Formula; Symmetry; System; expt.; Method; Remark; Result
Ga2O2ClBr; #25; -; -; vdW-DF-C09; -; electron effective mass m* 0.33 m_e
tetragonal WO3; P4/ncc; +0.75% uniaxial strain along [001]; -; WC; doubtful; reciprocal of the direction-averaged inverse hole effective mass 1.725 m_e
V3B2; #127; (001) plane strained biaxially by -1.6%; -; r2SCAN meta-GGA; -; out-of-plane strain ε_⊥ for the (001) orientation 0.908 %
FeSbO4; I41/a; at 6 GPa; -; HSE12; -; largest atomic spin magnetic moment 4.157 μB
C26H12Br4GaS14; P21/m; -; volume = 16.26 Å³/atom (298 K, diffraction); rVV10; -; volume per atom 16 Å³/atom
cubic double perovskite Ba2BiTaO6; -; at 2.5 gigapascals; -; HSE06 hybrid DFT; -; electron effective mass m* 0.73 m_e
Cs2LiBiCl6; #225; -; -; DFT (PBEsol); -; "VRH Poisson's ratio 0.281; isotropic aggregate V_P 3.110 km/s; transverse acoustic velocity v_T in polycrystalline form 1.717 km/s; Θ_D (elastic) 185.7 K"
Hf4NbGa3; #139; constrained to the Ti4NbGa3 lattice; -; DFT (PBEsol); -; calculated electronic band gap 0.0 eV
Y2Cd3Si2; #12; constrained to the Y2Al3Si2 lattice; -; PET-OMat-S (machine-learned potential); -; B_0 123 GPa
MnPt7Si2; #139; -; -; WC; -; "density of states within about 0.2 eV of the Fermi energy 0.432 states/eV per atom; spin polarisation near the Fermi level 7.76 %; largest atomic spin magnetic moment 3.925 μB"
C6H18Cr2N12; #148; at 1 gigapascals; -; r2SCAN+rVV10; doubtful; reciprocal of the direction-averaged inverse hole effective mass 5.585 m_e
MnAu4Mg3; #139; -; -; BEEF-vdW; -; formation energy -0.4 eV per atom
AlBiO3; #12; -; -; N12; -; formation energy -2.1 eV per atom
Mn3Si; Pm-3m; -; -; r2SCAN meta-GGA; -; magnetic moment per atom 2.2 μB/atom
cubic perovskite BaMoO3; Pm-3m; -; -; HSE12; -; "VRH Poisson's ratio 0.277; isotropic aggregate V_P 6.980 km/s; transverse acoustic velocity v_T in polycrystalline form 3.874 km/s; Θ_D (elastic) 548.5 K"
C12H18Cd2Cl4N6Se2; P-1; -; -; r2SCAN+D4; doubtful; reciprocal of the direction-averaged inverse hole effective mass 2.967 m_e
Ti7Mo6; #166; (0001) plane strained biaxially by -0.75%; -; r2SCAN meta-GGA; -; out-of-plane strain ε_⊥ for the (0001) orientation 0.758 %
Bi3SbSe2Te4; #6; (010) plane strained biaxially by +1%; -; PBEsol+D3(BJ); -; calculated minimum direct energy gap 0.229 eV
AuPd2InSn4; #164; -; -; HSE06 hybrid DFT; -; density of states within about 0.2 eV of the Fermi energy 0.352 states/eV per atom
InB2NAs2; #156; -; -; r2SCAN meta-GGA; -; density of states within about 0.4 eV of the Fermi energy 0.171 states/eV per atom
In2BiAs; #115; constrained to the In2BiSb lattice; -; DFT (PBEsol); -; "C44 20.44 GPa; VRH Poisson's ratio 0.235; isotropic aggregate V_P 2.877 km/s; transverse acoustic velocity v_T in polycrystalline form 1.694 km/s; Θ_D (elastic) 168.8 K"
Cd2Pb3O8; #12; -; -; PET-OMat-S (machine-learned potential); without LO-TO splitting; top zone-centre optical mode 541 cm⁻¹
Si2C3; #12; uniaxial strain ε = -1% along [100]; -; GLLB-SC; -; reciprocal of the direction-averaged inverse hole effective mass 0.450 m_e
Sn5S2Se2Te; #160; (10-10) plane strained biaxially by +0.8%; -; r2SCAN meta-GGA; -; volume per atom 28 Å³/atom